First-principles data

monoclinic Ti$_5$VC$_3$N$_3$ (Pm, no. 6) by HSEsol -> N(E) within ~0.4 eV of E$_F$ 0.292 states/eV per atom
ScCuGa2 (Cmcm) by r2SCAN -> N(E) within ~0.2 eV of E$_F$ 0.391 states/eV per atom
tetragonal Zr$_4$PtSi (P4/mcc, no. 124), (101) surface, slab thickness = 4.2 Å by HSE12 (remark: doubtful: it includes the strain energy of another functional's geometry) -> surface energy 1.94 J/m^2
cubic FeSeS (P2$_1$3, no. 198) by PET-OMat-S (machine-learned potential) -> ΔH$_f$ -0.41 eV/atom
triclinic In$_4$AlGa$_7$P$_6$As$_6$ (P1, no. 1) by PBEsol -> orientationally averaged effective hole mass (harmonic average) 0.128 m_0, enthalpy of mixing ΔH$_{mix}$ from the P1 end members In$_2$Ga$_4$P$_3$As$_3$ and In$_2$Al$_4$P$_3$As$_3$ 2.334 meV per atom
YIrZn (P31m), Cu substituting for Zn, 1 in 9 by PBEsol -> N(E) within ~0.4 eV of E$_F$ 0.448 states/eV per atom
orthorhombic Cd$_3$Hg$_2$S$_4$Te (Imm2, no. 44), (010) surface, slab thickness = 8.5 Å by PBEsol -> electron affinity (EA) 4.48 eV
rhombohedral FeIr$_2$Pd (R3m, no. 160) by PBEsol -> N(E) within ~0.2 eV of E$_F$ 1.117 states/eV per atom, ⟨v$_F$⟩ 3.381 10⁵ m/s, spin polarisation near the Fermi level 38.99 %, maximum spin magnetic moment on a single atom 1.873 μ_B
BaZnGe (P63/mmc), (11-20) surface, 4.4 Å film by PBEsol -> surface energy 0.74 J/m^2
trigonal ScAl$_5$N$_6$ (P31m, no. 157) by LDA -> orientationally averaged effective hole mass (harmonic average) 1.110 m_0
Cs3Ag3AsP (R3m) by HSE06 -> bulk modulus B 20 GPa
SnO (Pca21), sheet, 1 layer by HSE06 -> m$_e$* 0.67 m_0
orthorhombic LiGdO$_2$ (Pnma, no. 62), (100) surface, slab thickness = 11.3 Å by HSEsol -> total magnetic moment per atom 1.75 μB per atom
tetragonal Ti$_5$Zn$_4$Al (P4/mmm, no. 123), (101) surface, slab thickness = 8.3 Å by PBEsol -> N(E) within ~0.2 eV of E$_F$ 1.117 states/eV per atom, spin polarisation near the Fermi level -1.99 %, maximum spin magnetic moment on a single atom 1.059 μ_B
titanite-type CaGe$_2$O$_5$ (C2/c, no. 15), Mg replacing Ge (4-fold site), with 25% magnesium by PBEsol -> total spin moment m$_s$ of the cell 2 μ_B, maximum spin magnetic moment on a single atom 0.507 μ_B
PtAgO2 (C2/m), (110) surface, 8.8 Å film by r²SCAN+rVV10 -> surface energy 2.11 J/m^2
trigonal ZrRuAl (P31m, no. 157), Sn replacing Al, site fraction 1/9 by optB88-vdW -> N(E) within ~0.4 eV of E$_F$ 0.674 states/eV per atom
tetragonal NaLi$_5$Te$_2$F$_2$ (I4/mmm, no. 139) by r2SCAN -> cell volume per atom 15.7 Å³ per atom
tetragonal La$_2$Ir$_4$Sn$_3$Sb (P$\bar{4}$m2, no. 115), neutral interstitial O atom, 30-atom host supercell, chemical potentials taken from the elemental phases by r2SCAN -> energy of formation -2.18 eV
hexagonal ordered Zr$_{0.5}$Ti$_{0.5}$B$_2$ (P6/mmm, no. 191) by PBEsol+DMFT -> maximum dynamically screened moment of a d shell in the paramagnetic state 0.041 μ_B, maximum instantaneous local moment of a d shell 1.546 μ_B, quasi-particle mass in units of the bare band mass 1.053
hexagonal TaRh$_3$ (P6$_3$/mmc, no. 194) by PET-MAD-S 1.6 (machine-learned potential) -> cell volume per atom 14.5 Å³ per atom [measured: TaRh3 (Pm-3m): volume = 14.38 Å³/atom (diffraction)]
rhombohedral Ca$_2$LuSbO$_6$ (R$\bar{3}$, no. 148) by PBEsol -> elastic stiffness constant C$_{13}$ 79.21 GPa, elastic stiffness constant C$_{33}$ 207.6 GPa, elastic stiffness constant C$_{44}$ 75.22 GPa, ν (Hill average) 0.269, polycrystalline P-wave velocity 6.380 km/s, transverse sound velocity v$_t$ of the polycrystalline aggregate 3.589 km/s
tetragonal RhPt$_6$Au (P4/mmm, no. 123), neutral Au vacancy, 32 atoms per supercell by r2SCAN -> average outward displacement of the defect's nearest neighbors -0.080 Å, largest atomic shift in the host crystal 0.101 Å
scheelite thulium vanadate, (001) surface, slab thickness = 5.5 Å by PBEsol -> total magnetic moment per atom 0.33 μB per atom
AlBN2 (R3m), (11-20) surface, 4.3 Å film by PET-OMAD-S (machine-learned potential) -> surface energy 1.68 J/m^2
trigonal Cd$_2$HgS$_3$ (P3m1, no. 156), In replacing Cd (site 2 of 2), with 25% indium by r2SCAN -> lattice parameter along the a axis 4.223 Å, unit cell dimension c 10.26 Å, avg. dopant–NN distance (4 neighbors) 2.595 Å, relative change in mean atomic volume 2.804 %
orthorhombic CuCN$_2$ (copper(II) carbodiimide) (Cmcm, no. 63), (100) surface, slab thickness = 7.4 Å by MS0 -> work function Φ 5.36 eV
tetragonal Rh$_5$Cu (P4/mmm, no. 123), (101) surface, slab thickness = 7.8 Å by HSE06 -> N(E) within ~0.2 eV of E$_F$ 0.878 states/eV per atom
tetragonal TaVPt$_6$ (P4/mmm, no. 123) by r2SCAN (remark: doubtful) -> N(E) within ~0.4 eV of E$_F$ 0.521 states/eV per atom, spin polarisation near the Fermi level 61.08 %
tetragonal ScPtAg (P4/nmm, no. 129), (001) surface, slab thickness = 8.7 Å by r²SCAN+SOC -> N(E) within ~0.2 eV of E$_F$ 0.723 states/eV per atom
tetragonal Ca$_4$FeO$_5$ (I4/m, no. 87), (110) surface, slab thickness = 10.4 Å by PBEsol+DMFT -> maximum dynamically screened moment of a d shell in the paramagnetic state 3.858 μ_B, maximum instantaneous local moment of a d shell 3.878 μ_B
monoclinic TaW$_4$Mo (P2$_1$/m, no. 11), neutral W vacancy (next to 3 Mo and 5 W), 24 atoms per supercell by r²SCAN-L -> N(E) within ~0.4 eV of E$_F$ 0.606 states/eV per atom